* CoNiO2 (R-3m), (0001) plane strained biaxially by +1.2%: r2SCAN lattice parameter along the a axis 2.824 angstrom, c lattice constant 16.66 angstrom, mass density 6.480 g/cm^3, nearest-neighbor distance averaged over all atoms 1.830 angstrom, shortest O nearest-neighbour distance 1.807 angstrom, maximum first-shell bond length around oxygen 1.896 angstrom
* PtS (P42/mmc): PET-MAD-S 1.6 (machine-learned potential) volume per atom 18.6 A^3/atom [measured: volume = 18.36 Å³/atom (diffraction)]
* ordered Hg0.25Cd0.75S (R3m): Stillinger-Weber (force field) volume per atom 24.9 A^3/atom
* Nb3W5 (Im-3m): optB86b-vdW DOS within ~0.2 eV of EF 0.452 states/eV per atom
* LiGaS2 (P-4m2), on the lattice of LiInS2: B3LYP computed band gap Eg 2.93 eV [measured: unstrained LiGaS2 (Pna21): band gap = 3.93 eV (300 K, optical absorption)]
* HfZr3O8 (Pm): r²SCAN+D3(BJ) me* 1.11 m0
* AlGa5InP7 (R3m): PET-OMat-S (machine-learned potential) formation enthalpy -0.41 eV per atom
* SrCaAu2Zn (Imm2): AM05 formation enthalpy -0.56 eV per atom
* Bi4InTl3Ba4 (Cm): PBEsol (remark: without LO-TO splitting) maximum zone-center phonon frequency (no LO-TO splitting) 112 cm^-1
* Ru5TaSi4 (P4/mmm), under an applied pressure of 8 GPa: SCAN+rVV10 volume per atom 12.4 A^3/atom
* V2IrC (R3m): HSE06 DOS within ~0.2 eV of EF 0.243 states/eV per atom, average Fermi velocity 5.052 10⁵ m/s
* Zn4Ag2Au4SrBa (C2/m), under an applied pressure of 1.5 GPa: PET-OMAD-S (machine-learned potential) (remark: without LO-TO splitting) maximum zone-center phonon frequency (no LO-TO splitting) 193 cm^-1
* Pd2RaBaO6 (P3m1): LDA (remark: doubtful: it includes the strain energy of another functional's geometry) formation enthalpy -1.81 eV per atom
* Na5CuSb2 (R-3m): PBEsol volume per atom 26.1 A^3/atom
* rock-salt quicklime, (110) plane strained biaxially by -1%: r2SCAN mass density 3.397 g/cm^3, nearest-neighbor distance averaged over all atoms 2.381 angstrom, shortest O nearest-neighbour distance 2.381 angstrom, maximum first-shell bond length around oxygen 2.400 angstrom, out-of-plane strain normal to (110) 0.581 % [measured: unstrained CaO (Fm-3m): density = 3.32 g/cm³ (293 K, approximate)]
* Ga6InN7 (R3m): r2SCAN me* 0.15 m0
* LiHS (Ama2): LDA (remark: without LO-TO splitting) maximum zone-center phonon frequency (no LO-TO splitting) 2487 cm^-1
* Pd2LaB2C (I4/mmm): vdW-DF-cx computed band gap Eg 0.00 eV [measured: band gap = 0 eV (LuNi2B2C type, a metal, no gap)]
* FeV3Nb2 (R-3m), (0001) plane strained biaxially by -1.5%: r2SCAN lattice parameter along the a axis 4.946 angstrom, c lattice constant 12.11 angstrom, mass density 7.656 g/cm^3, nearest-neighbor distance averaged over all atoms 2.609 angstrom, shortest Fe nearest-neighbour distance 2.473 angstrom, maximum first-shell bond length around iron 2.473 angstrom
* hexagonal gallium(III) nitride: DD-r²SCANH computed band gap Eg 3.60 eV [measured: band gap = 3.36 eV (bulk)]
* Sb2Te2Se (P21/m): PET-OMat-S (machine-learned potential) volume per atom 32.5 A^3/atom [measured: Sb2Te2Se (R-3m): volume = 30.32 Å³/atom (302 K, diffraction)]
* double perovskite TaLa2NaO6, (010) plane strained biaxially by -0.8%: CHGNet 0.3.0 (machine-learned potential) total energy per atom referenced to zero strain 0.701 meV per atom, direction-averaged in-plane stress σip (positive for tension) -1.006 GPa
* Cu3SbTe3S (R3m): HSE06 DOS within ~0.4 eV of EF 0.230 states/eV per atom, ΔE_mix vs. P-43m Cu3SbS4 and P-43m Cu3SbTe4 32.48 meV per atom
* Al6P2AsSb3 (P3m1), (11-20) plane strained biaxially by +1.5%: PBEsol lowest optical-branch frequency at the BZ center (negative for an imaginary mode) 34.42 cm^-1